{"formula": "Nd₂Hf₃O₈Cl₂", "sg": "#60", "xc": "r2SCAN+rVV10", "bulk modulus B [GPa]": 76}
{"formula": "Sc₄C₃", "sg": "#220", "xc": "diffusion Monte Carlo on cohesion (with LDA's fixed nodes)", "atomisation energy per atom calculated with diffusion QMC [eV atom⁻¹]": 6.00}
{"formula": "tetragonal CsN3", "sg": "I4/mcm", "xc": "diffusion Monte Carlo on cohesion (with LDA's fixed nodes)", "atomisation energy per atom calculated with diffusion QMC [eV atom⁻¹]": 3.86}
{"formula": "C₁₄H₁₂O₃N₄", "sg": "#4", "xc": "r2SCAN+D4", "crystallographic density Dx [g/cc]": 1.57, "E_hull (compound itself excluded from the hull) [meV/atom]": 327}
{"formula": "Zr₂Fe₃Al", "sg": "#194", "xc": "DFT (r2SCAN)", "magnetisation μ_0M computed with the r²SCAN functional [T]": 0.00}
{"formula": "BaSr₂MgSi₂O₈", "sg": "#164", "xc": "DFT (r2SCAN)", "calculated Eg [eV]": 5.76}
{"formula": "CuGaSnS4", "sg": "I-4", "xc": "the RPA on formation and cohesion (on r2SCAN's orbitals)", "RPA atomization energy per atom [eV atom⁻¹]": 3.51}
{"formula": "NaBaBO₃", "sg": "#12", "xc": "AFQMC on cohesion (against r2SCAN)", "AFQMC correction to the cohesive energy [eV atom⁻¹]": -0.07}
{"formula": "Li₅Mn₃Ti₂O₁₀", "sg": "#2", "xc": "r2SCAN+U", "crystallographic density Dx [g/cc]": 3.96, "E_hull (compound itself excluded from the hull) [meV/atom]": 43}
{"formula": "HfVI₆", "sg": "#162", "xc": "r2SCAN+U", "volume per atom [Å³/atom]": 41.1}
{"formula": "MnIr", "sg": "#187", "case": "double counting: fixed, bands: r2scan, kelvin: 600", "xc": "r2SCAN+DMFT at 600 K with a fixed double counting", "magnetic-ion character at the poorer band edge in DMFT, set to 0 if gapless or if a wide band determines the gap [%]": 0.00}
{"formula": "HgInAsSe", "sg": "R3m", "case": "(01-18) surface", "xc": "r2SCAN+rVV10", "surface energy σ [J/m²]": 0.51}
{"formula": "SrIr₂Ge₂", "sg": "#139", "xc": "DFT (r2SCAN)", "crystallographic density Dx [g/cc]": 10.77, "E_hull (compound itself excluded from the hull) [meV/atom]": -96, "cohesive energy per atom [eV atom⁻¹]": 5.48, "density of states at the Fermi level [per eV per atom]": 0.23}
{"formula": "calcium pyroniobate", "sg": "#63", "xc": "DFT (r2SCAN)", "volume per atom [Å³/atom]": 13.3, "expt.": "Ca2Nb2O7 (Pna21): volume = 12.72 Å³/atom (diffraction)"}
{"formula": "Ru₃Al₂Si", "sg": "#65", "xc": "PBEsol+DMFT at 600 K with a fixed double counting", "magnetic-ion character at the poorer band edge in DMFT, set to 0 if gapless or if a wide band determines the gap [%]": 0.00}
{"formula": "Zr₃Zn", "sg": "#221", "xc": "DFT (r2SCAN)", "modulus of elasticity in shear [GPa]": 49, "elastic modulus [GPa]": 126}
{"formula": "Pt3PbSnSe2", "sg": "R-3m", "case": "no spin", "xc": "r2SCAN+rVV10", "modulus of elasticity in shear [GPa]": 10.7, "elastic modulus [GPa]": 30.4}
{"formula": "V₃C", "sg": "#182", "case": "(101̄2) face", "xc": "DFT (r2SCAN)", "surface energy σ [J/m²]": 3.06}
{"formula": "Fe₃Ni", "sg": "#123", "xc": "DFT (r2SCAN)", "maximum local moment m_max [Bohr magnetons]": 3.02, "magnetization [T]": 2.33, "absolute value of the spin polarization at EF [%]": 51, "magnetic energy difference ΔE = E_other − EFM (lowest-energy other order) [meV per magnetic atom]": 150}
{"formula": "Ni₅SiO₄(BO₃)₂", "sg": "#62", "xc": "r2SCAN+U", "bulk modulus B [GPa]": 201}
{"formula": "Sc₂SeS", "sg": "#160", "case": "(022̄1) face", "xc": "DFT (r2SCAN)", "surface energy σ [J/m²]": 1.14}
{"formula": "YTh₂B₆C₃", "sg": "#191", "case": "(0001) face", "xc": "DFT (r2SCAN)", "vacuum work function [eV]": 2.89}
{"formula": "C₂N₂SeS₂", "sg": "#62", "xc": "r2SCAN+rVV10", "heat of formation [eV atom⁻¹]": 0.42}
{"formula": "cubic perovskite BaMoO3", "sg": "Pm-3m", "case": "double counting: following, bands: r2scan, kelvin: 600", "xc": "r2SCAN+DMFT at 600 K, paramagnetic", "band gap of the paramagnetic state from DMFT [eV]": 0.0}